First-principles data

[SevenNet-l3i5 (machine-learned potential)] CoNi3Si8 [Imma]: volume = 13.2 Å³ per atom
[DFT (PBEsol)] B2NP [R-3m]: volume = 7.6 Å³ per atom
[PBE+U] NaBe3NiF9 [P-6c2]: volume = 12.4 Å³ per atom
[PET-OMAD-S (machine-learned potential)] Y2GaP3 [P-6m2]: volume = 20.6 Å³ per atom
[DFT (PBEsol)] Nb3MoO8 [Cmmm], -2% biaxial strain in the (100) plane (remark: doubtful): volume = 11.1 Å³ per atom
[MACE-MPA-0 (machine-learned potential)] Zr2GeSiO8 [P3m1]: volume = 24.6 Å³ per atom
[SevenNet-l3i5 (machine-learned potential)] SnMoO5 [Amm2]: volume = 14.5 Å³ per atom
[DFT (r2SCAN)] Ru [Fm-3m]: volume = 13.6 Å³ per atom [experimental value: Ru (P63/mmc): volume = 13.57 Å³/atom (diffraction)]
[PET-OMat-S (machine-learned potential)] CaMg2Bi2 [P-3m1], +1% uniaxial strain along [1-100]: volume = 31.0 Å³ per atom [experimental value: unstrained CaMg2Bi2 (P-3m1): volume = 29.76 Å³/atom (diffraction)]
[DFT (PBEsol)] Sc2GaAl3N6 [Cm], -1% uniaxial strain along [100]: volume = 9.5 Å³ per atom
[vdW-DF] YScIn2N4 [Fmmm], -1.5% uniaxial strain along [010]: volume = 13.6 Å³ per atom
[Tersoff (force field)] GeSi3 [Cm]: volume = 22.7 Å³ per atom
[DFT (PBE)] epsilon-Ti2N [P42/mnm]: volume = 12.4 Å³ per atom [experimental value: volume = 12.37 Å³/atom (diffraction)]
[DFT (LDA)] C54 TiSi2, +2% uniaxial strain along [010]: volume = 13.8 Å³ per atom [experimental value: unstrained TiSi2 (Fddd): volume = 14.14 Å³/atom (diffraction)]
[DFT (LDA)] CdMgSSe [P3m1]: volume = 24.6 Å³ per atom
[PBEsol+D3(BJ)] Al [Fm-3m]: volume = 15.6 Å³ per atom [experimental value: volume = 16.60 Å³/atom (diffraction)]
[PET-OMat-S (machine-learned potential)] MoCr3O8 [P2/m], -1.6% uniaxial strain along [001]: volume = 10.5 Å³ per atom
[DFT (r2SCAN)] TaNbW2C2N2 [Pmm2], +1.5% biaxial strain in the (001) plane: volume = 10.9 Å³ per atom
[MACE-MPA-0 (machine-learned potential)] Ge3Si5 [Cmm2], +1.6% uniaxial strain along [010]: volume = 21.5 Å³ per atom
[DFT (r2SCAN)] Ga3AlAs3Sb [Amm2]: volume = 24.3 Å³ per atom
[EAM (force field)] Cu3Al [Pmmn]: volume = 11.7 Å³ per atom
[MACE-MPA-0 (machine-learned potential)] CsLiSO4 [P63]: volume = 17.1 Å³ per atom [experimental value: CsLiSO4 (Pnma): volume = 16.25 Å³/atom (diffraction)]
[DFT (r2SCAN)] K3Sb [P63/mmc], at 1 GPa: volume = 40.3 Å³ per atom [experimental value: K3Sb (P63/mmc) at ambient pressure: volume = 42.02 Å³/atom (diffraction)]
[PET-OMat-S (machine-learned potential)] PtCoOSe [R3m], -0.8% biaxial strain in the (0001) plane: volume = 14.9 Å³ per atom